Simulation summary

- Mg₂ZnSTe₂ (P3m1): DFT (PBE) K0 39 GPa
- Ga₅AlAs₆ (P3m1): DFT (PBEsol) heat of formation -0.32 eV atom⁻¹
- TaNbO₅ (P2/m): DFT (r2SCAN) heat of formation -2.93 eV atom⁻¹
- TaTe₄ (P4/mcc): DFT (PBE) volume 30.6 Å3/atom; vs experiment: TaTe4 (P4cc): volume = 28.89 Å³/atom (diffraction)
- zinc-blende GaAs (F-43m), +2.25% shear strain between [110] and [001]: GFN1-xTB (tight binding) frequency of the lowest Γ-point optical mode (negative values denote imaginary frequencies) 208.7 1/cm
- TiTa₃N₄ (R3̄m), at 2 GPa: DFT (PBEsol) electronic DOS in a window of about ±0.2 eV centered on the Fermi energy 0.442 states/eV per atom
- cubic SrTiO₃ (Pm3̄m): GW (G0W0@LDA) computed Eg (direct) 3.728 eV; vs experiment: smallest direct gap = 3.85 eV (spectroscopic ellipsometry at room temperature)
- ordered MgS₀.₅Se₀.₅ (R3̄m): DFT (PBEsol) (remark: without LO-TO splitting) highest optical phonon frequency at Γ 344 1/cm